First-principles data

With r2SCAN, we obtain for Sr3Be3W2O12 (space group Ia-3d, No. 230) a magnetization M of 0.0 μB/atom.
Measurements on AgSbTe2 (Fm-3m) find a bulk modulus of 45 GPa. With r2SCAN, we obtain for AgSbTe2 (space group Fd-3m, No. 227) a compression modulus of 53 GPa.
Calculations on SrLuRu4Ge4 (space group P4/mmm, No. 123) with r2SCAN yield a crystallographic density Dx of 8.69 g/cm^3, a decomposition energy ΔEd (compound minus competing phases) of 3 meV atom⁻¹, a cohesive energy (E_coh) of 5.27 eV per atom and a total DOS at the Fermi energy of 0.50 per eV per atom.
With r2SCAN, we obtain for CuHfF6 (space group I4/mmm) a theoretical band gap of 0.9 eV.
With r²SCAN+D4, we obtain for LaAcSeS2 (space group Pnma, No. 62) a magnetization M of 0.0 μB/atom.
With r²SCAN+D4, we obtain for N2S3Cl2 (space group P21, No. 4) a V/N of 21 Å³ per atom.
When PbF2 (Fm-3m) is measured, the volume is 17.38 Å³/atom (diffraction). When PbF2 (phase not stated) is measured, the formation enthalpy is -677 kJ/mol (298.15 K). With LDA, we obtain for PbF2 (space group P4/nmm, No. 129) (compare: structure) a LDA equilibrium volume of 14.67 Å³ per atom and a LDA formation energy of -2.482 eV per atom.
With r2SCAN, we obtain for LiBeN (space group P21/c) a crystallographic density Dx of 1.98 g/cm^3 and a cohesive energy (E_coh) of 4.35 eV per atom.
Calculations on ZnCoSnSe4 (space group I-42m, No. 121) with r2SCAN yield a formation energy from the elements of -0.5 eV per atom.
In the lab, SrI2 (SrI2 type) shows a formation enthalpy of -561 kJ/mol. With r²SCAN+rVV10, we obtain for SrI2 (space group Fm-3m, No. 225) a formation energy from the elements of -1.9 eV per atom.
Calculations on LiYZrO4 (space group Pmc21, No. 26) with r2SCAN yield a magnetization M of 0.0 μB/atom.
With r²SCAN+rVV10, we obtain for Nb2S (space group P4/nmm, No. 129) a V/N of 17 Å³ per atom.